Simulation summary

formula	symmetry	system	theory	remark	result	experimental value
AlAg	P4/nmm	-	PBEsol	-	lattice constant a 3.434 Å; lattice parameter c 5.505 Å; crystal density 6.897 g/cm³; mean NN distance 2.713 Å; average distance between Al and its 10 nearest neighbours 2.781 Å	-
Sn₄S₃Se₄Te	P3m1	-	r²SCAN+D3(BJ)	-	lattice constant a 3.791 Å; lattice parameter c 24.80 Å; crystal density 5.456 g/cm³; mean NN distance 2.673 Å; average distance between Sn and its 6 nearest neighbours 2.692 Å	-
NbS2	-	sheet	PBE+D3(BJ)	-	lattice constant a 3.310 Å; mean NN distance 2.471 Å; z_max − z_min of the atomic positions 3.133 Å	-
LiCdB₂	P3̄m1	m/n superlattice, m = 4, n = 4	PBEsol	doubtful	lattice constant a 4.168 Å; average distance between Li and its 3 nearest neighbours 2.426 Å	-
Ga2SeS	-	sheet, two layers, turned 180°, S over a hollow	PBE+D3(BJ)	-	lattice constant a 3.682 Å; mean NN distance 2.410 Å; z_max − z_min of the atomic positions 12.51 Å; interlayer separation d (center to center) 7.787 Å	-
SnS2	-	sheet, two layers, turned 180°, S over a deeper S	PBE+D3(BJ)	-	lattice constant a 3.659 Å; mean NN distance 2.580 Å; z_max − z_min of the atomic positions 8.820 Å; interlayer separation d (center to center) 5.856 Å	-
VAsBr	-	atomically thin sheet, 2L, θ = 180°, As atop V	PBE+D3(BJ)	-	lattice constant a 3.310 Å; mean NN distance 2.507 Å; z_max − z_min of the atomic positions 9.569 Å; interlayer separation d (center to center) 6.277 Å	-
SrTl₂	P6₃/mmc	-	PBEsol	-	lattice constant a 5.102 Å; lattice parameter c 8.116 Å; crystal density 9.011 g/cm³; mean NN distance 3.154 Å; average distance between Sr and its 14 nearest neighbours 3.658 Å	a = 5.074, c = 8.217 Å (diffraction)